Fe4MgLiP4 (P-3m1, no. 164) | r2SCAN | net spin moment 0.00 μB per atom
NaBaHO (P4/mmm) | r2SCAN | net spin moment 0.00 μB per atom
Y2W3O12 (R32) | r2SCAN | net spin moment 0.00 μB per atom
yttrium oxide hydroxide (Pnma, no. 62) | r2SCAN+rVV10 | net spin moment 0.00 μB per atom
In3Zr (I4/mmm, no. 139) | r2SCAN+rVV10 | net spin moment 0.00 μB per atom
CuY2O2I3 (Pm, no. 6) | r2SCAN+rVV10 | net spin moment 0.00 μB per atom
CuRhNdGe2 (I-4m2, no. 119) | r2SCAN (remark: 4f moments left out) | net spin moment 0.00 μB per atom
Sn3Ni12Te2 (I-4m2, no. 119) | r2SCAN | net spin moment 0.00 μB per atom
Fe2AsP (P21/c) | r2SCAN | net spin moment 0.00 μB per atom
YSrKF6 (Imm2, no. 44) | r2SCAN | net spin moment 0.00 μB per atom
CuYTe2 (Pnma, no. 62) | r2SCAN | net spin moment 0.00 μB per atom
In3RbBr4 (P-1, no. 2) | r2SCAN+rVV10 | net spin moment 0.00 μB per atom
AlMg2TeI5 (Cm, no. 8) | r2SCAN+rVV10 | net spin moment 0.00 μB per atom
NaHgF3 (R3c) | r2SCAN | net spin moment 0.00 μB per atom
InScBa2O5 (Ima2, no. 46) | r2SCAN | net spin moment 0.00 μB per atom
AlFe2B2 (Cmmm, no. 65) | r2SCAN | net spin moment 0.60 μB per atom [expt.: saturation moment per atom 0.48 μB (2 K, saturation magnetisation)]
Ag3HgZn (P3m1) | r2SCAN | net spin moment 0.00 μB per atom
OsYSi (P4/nmm, no. 129) | r2SCAN | net spin moment 0.00 μB per atom
HfP2S6 (R3, no. 146) | vdW-DF3-opt2 | net spin moment 0.00 μB per atom
AlGa4As5 (Cmc2_1, no. 36) | r2SCAN+rVV10 | net spin moment 0.00 μB per atom
Ca2O3H2 (P-3m1, no. 164) | r2SCAN | net spin moment 0.00 μB per atom
AgGaTeS (Pmm2) | r2SCAN+rVV10 | net spin moment 0.00 μB per atom
SrMg3SnSbF (P4/nmm) | r2SCAN | net spin moment 0.00 μB per atom
Sc2BC2 (I4/mmm) | r2SCAN | net spin moment 0.00 μB per atom
PdTl2 (Fm-3m) | r2SCAN+rVV10 | net spin moment 0.00 μB per atom
disodium molybdate (Pnma, no. 62) | PBEsol | net spin moment 0.00 μB per atom
PtYCa2 (P2_1/c, no. 14) | r2SCAN | net spin moment 0.00 μB per atom
SrPrAl4 (F-43m) | r2SCAN (remark: 4f moments left out) | net spin moment 0.00 μB per atom
D1a Ni4Mo | r2SCAN | net spin moment 0.00 μB per atom
Bi2Nb3CsSb3 (P6_3/mmc, no. 194) | r2SCAN+rVV10 | net spin moment 0.00 μB per atom
lithium orthothiosilicate (Pnma, no. 62) | r2SCAN+rVV10 | net spin moment 0.00 μB per atom
ScSbO3 (Pnma, no. 62) | r2SCAN | net spin moment 0.00 μB per atom